C6H14O6 (P21): theory against experiment

Volume: calculated: r²SCAN+rVV10 7.32 Å³/atom | lab: 7.64 Å³/atom (100 K, diffraction)